Calculated properties

* Ba2AgAuSb2 (Pc): DFT-r2SCAN energy of mixing from BaAgSb and BaAuSb in the I41md structure 2.094 meV/atom
* Nb4B2SnSe (P-6m2): MACE-MPA-0 (machine-learned potential) elastic constant C44 84.51 GPa, Poisson's ratio (Hill average) 0.263, longitudinal speed of sound in a polycrystal 5.671 km/s, transverse speed of sound in a polycrystal 3.217 km/s, elastic Debye temperature 425.1 K
* ε-Fe2N-type divanadium carbide: PET-OMat-S (machine-learned potential) volume 11.0 Å³/atom; vs measured: V2C (Pbcn): volume = 10.99 Å³/atom (diffraction)
* tellurium trioxide (Pnma): HSE12s+SOC computed smallest direct gap 3.470 eV
* scandium tantalate (I41/a): DFT-PBEsol (remark: without LO-TO splitting) top optical phonon 790 cm-1
* CaLa2Ga3 (P4/mmm): OFR2 volume 25.1 Å³/atom
* Zn3In3AsP2Te3 (Cm): HISS bulk modulus 61 GPa
* ZrTaAlC (P-3m1): WC energy of formation -0.63 eV/atom
* L12 zirconium trialuminide, external pressure of 3 GPa: DFT-HSE06 density of states within about 0.2 eV of the Fermi level 0.450 states/eV per atom, mean Fermi velocity 7.324 10⁵ m/s
* ordered Mg0.25Zn0.75Te (P-4m2): DFT-HSE06 lattice constant a 4.393 Å, lattice constant c 12.51 Å, density 5.029 g/cm³, mean distance to the nearest neighbour 2.683 Å
* RbNaI2O6 (Pm): DFT-HSE06 computed smallest direct gap 4.064 eV
* YTi2Ir2 (Fmmm): DFT-PBEsol volume 18.8 Å³/atom
* 1T-NbSe2 (P-3m1), at 2 GPa: HSE06+D3(BJ) computed band gap 0.00 eV; vs measured: NbSe2 (2H, P63/mmc) at ambient pressure: band gap = 0 eV (a metal, no gap)
* Mg2In2S3Te2 (P-3m1): rev-vdW-DF2 volume 26.3 Å³/atom
* AuCoTe2 (P63/mmc): BLYP+U (remark: doubtful) density of states within about 0.2 eV of the Fermi level 0.339 states/eV per atom
* lithium niobite (P63/mmc), (10-10) plane strained biaxially by +2%: HISS computed smallest direct gap 2.520 eV, energy relative to the unstrained cell 8.660 meV/atom, mean in-plane stress, positive in tension 7.153 GPa
* Sc2YAl2N5 (R3m): DFT-PBEsol volume 10.6 Å³/atom
* Ba5In (P4/mmm), (100) plane strained biaxially by +1.2%: r2SCAN+SOC volume 58.5 Å³/atom
* Al3P2As (I-4m2), (001) plane strained biaxially by +1%: DFT-PBEsol volume 21.5 Å³/atom
* GeHfO3 (P21/m): MN15-L (remark: doubtful) hole mass (harmonic mean over directions) 1.627 m_e
* CaYC4 (Cmmm), uniaxial strain ∥ [001]: +1%: DFT-r2SCAN density of states within about 0.2 eV of the Fermi level 0.148 states/eV per atom, energy relative to the unstrained cell 0.737 meV/atom, uniaxial stress, positive in tension 1.548 GPa
* VGeSb (I4mm), at the lattice parameters of VGeAs: DFT-r2SCAN lowest optical phonon at the zone centre (negative if imaginary) 201.5 cm⁻¹
* TiCoGe (P-62m), (0001) plane strained biaxially by +2.4%: PBEsol+DMFT largest lasting moment of a d shell in the paramagnet 0.328 μB, largest instantaneous moment of a d shell 1.616 μB, mass enhancement of the quasiparticles 1.460
* AgHfVO5 (C2/c): HISS (remark: without LO-TO splitting) top optical phonon 977 cm-1
* GaAl3As3Sb (Cm), -1% biaxial strain in the (100) plane: SevenNet-l3i5 (machine-learned potential) energy relative to the unstrained cell 1.879 meV/atom, mean in-plane stress, positive in tension -1.212 GPa
* RuCoGa2 (P4/mmm): PET-OMat-S (machine-learned potential) elastic constant C44 97.04 GPa, Poisson's ratio (Hill average) 0.298, longitudinal speed of sound in a polycrystal 5.576 km/s, transverse speed of sound in a polycrystal 2.994 km/s, elastic Debye temperature 422.7 K
* ordered Hg0.5Zn0.5S (Pna21), (001) plane strained biaxially by -1%: DFT (LDA) computed band gap 0.49 eV
* SrAlO3 (Pm-3m), under +1.5% shear between [110] and [001]: WC computed band gap 0.00 eV
* Zn5Si (P-62m): DFT-PBEsol density 6.732 g/cm³, mean distance to the nearest neighbour 2.643 Å, lattice constant a 4.578 Å, lattice constant c 4.825 Å, mean distance from the Zn site to its 12 nearest neighbours 2.749 Å
* Au4AgIn (C2/m), uniaxial strain ∥ [001]: -0.8%: DFT-r2SCAN lowest optical phonon at the zone centre (negative if imaginary) 40.49 cm⁻¹
* Sr2Ag2CoO2S2 (I4/mmm): DFT-HSE06 computed band gap 0.00 eV
* In5GaP4Bi2 (P3m1): DFT-PBEsol (remark: without LO-TO splitting) top optical phonon 327 cm-1